| Compound | Space group | System | Theory | Remark | Result | measured |
|---|---|---|---|---|---|---|
| PdMn2 | P-3m1 | - | r²SCAN | not the ground state | density of states within about 0.2 eV of the Fermi level 0.486 states/eV per atom; mean Fermi velocity 4.446 10⁵ m/s; spin polarisation near the Fermi level -38.76 %; largest spin moment on one atom 3.765 μB | - |
| In2PBr | Pmn21 | +3% axial strain in the [100] direction | r2SCAN+rVV10 | - | calculated smallest direct gap 0.968 eV | - |
| NaLiCl2 | P4/mmm | - | LDA | - | elastic Debye temperature 382.1 K | - |
| TiO2-II | Pbcn | -2% axial strain in the [010] direction | Buckingham (force field) | - | volume 9.9 Å³/atom | unstrained TiO2 (P42/mnm): volume 10.41 Å³/atom (diffraction) |
| TiGePTe2 | - | sheet, isotropic in-plane strain of +1% | PBEsol | - | lowest optical phonon at the zone centre (negative if imaginary) 48.45 cm⁻¹ | - |
| WMoSe4 | - | sheet | PBEsol | - | mean in-plane Young's modulus of the sheet 119.6 N/m | - |
| NbHfSe2Te2 | P-6m2 | P = 3 GPa | PBE+D3(BJ) | - | lattice constant a 3.579 Å; lattice constant c 12.68 Å; density 8.079 g/cm³; mean distance to the nearest neighbour 2.716 Å; mean distance from the Hf site to its 6 nearest neighbours 2.660 Å | - |
| Ta2O5 | Pmm2 | +1% equibiaxial strain in (100) | PBE | - | longest distance from O to its first shell of neighbours 2.202 Å; strain normal to the (100) plane -0.177 % | - |
| KNa2AsO4 | I-42m | - | PBE+D3(BJ) | doubtful | hole mass (harmonic mean over directions) 4.355 m_e | - |
| ScZnAlO4 | R3m | +0.75% equibiaxial strain in (0001) | LDA | - | volume 10.6 Å³/atom | - |
| C5Si | P3m1 | - | r²SCAN | - | volume 7.2 Å³/atom | - |
| In4Sb3As | P-43m | - | PBE | - | volume 34.7 Å³/atom | - |
| cubic LaFeO3 | Pm-3m | - | r²SCAN | - | density of states within about 0.2 eV of the Fermi level 0.311 states/eV per atom; spin polarisation near the Fermi level -37.91 %; largest spin moment on one atom 3.568 μB | LaFeO3 (Pnma): ordered moment 4.6 μB (for Fe) |
| Cr3Te2Se | P-6m2 | using the V3Te2Se cell parameters | PBE | - | density of states within about 0.2 eV of the Fermi level 0.611 states/eV per atom; spin polarisation near the Fermi level 28.85 %; largest spin moment on one atom 4.133 μB | - |
| Y4P2O3 | P-6m2 | - | r²SCAN | - | energy of formation -2.70 eV/atom | - |
| TaWN2 | P3m1 | +1% equibiaxial strain in (11-20) | PBE | - | calculated band gap 0.00 eV | - |
| Sr2TiNbO6 | P4/mmm | -0.8% equibiaxial strain in (100) | PBE | - | volume 12.7 Å³/atom | - |
| KLaPt2Sb2 | Pmm2 | -1% equibiaxial strain in (001) | PBE | - | density of states within about 0.2 eV of the Fermi level 0.558 states/eV per atom; energy relative to the unstrained cell 1.386 meV/atom; mean in-plane stress, positive in tension -0.818 GPa | - |
| hcp Ni | - | - | PBEsol | - | net moment 0.62 μB/atom | Ni (fcc, Fm-3m): saturation moment per atom 0.6 μB |
| SiC7 | P-43m | +1% equibiaxial strain in (001) | non-SCC DFTB+LJ (tight binding) | - | energy relative to the unstrained cell 3.390 meV/atom; mean in-plane stress, positive in tension 7.312 GPa | - |
| VO2(R) | - | (110) plane strained biaxially by +2.4%, remaining dimensions unchanged | LDA | - | density of states within about 0.2 eV of the Fermi level 0.564 states/eV per atom; spin polarisation near the Fermi level 93.15 %; largest spin moment on one atom 1.177 μB | - |
| TaNbO5 | Pmc21 | -0.75% uniaxial strain along [010] | PET-OMAD-S (machine-learned potential) | - | volume 17.5 Å³/atom | - |
| TaNbSb2 | Pc | - | PBEsol | - | volume 20.7 Å³/atom | - |
| Nb2WHfO8 | C2/m | - | PBE | - | density of states within about 0.4 eV of the Fermi level 0.529 states/eV per atom | - |
| CuInHfTiO6 | R3 | - | r²SCAN | - | energy of formation -2.55 eV/atom | - |
| SnCuO2 | - | sheet, +2.4% in-plane uniaxial strain perpendicular to the shortest lattice vector | PBE+D3(BJ) | - | calculated band gap 0.00 eV | - |
| Nb4IrCu3 | P4/mmm | using the Zr4IrCu3 cell parameters | PBEsol | - | density of states within about 0.2 eV of the Fermi level 1.138 states/eV per atom | - |
| GeTiO3 | P4mm | - | PBE | - | calculated smallest direct gap 2.617 eV | - |
| In4GaBSb6 | Cm | - | PET-OMAD-S (machine-learned potential) | without LO-TO splitting | top optical phonon 477 cm-1 | - |
| CuAu-ordered GaAlAs2 | P-4m2 | - | HSE06@PBE | - | calculated band gap 1.85 eV | - |
| ScAlO3 | R-3c | - | r²SCAN | - | energy of formation -3.48 eV/atom | - |
| Pt5PdGe2Si | Amm2 | - | r²SCAN | - | energy of formation -0.52 eV/atom | - |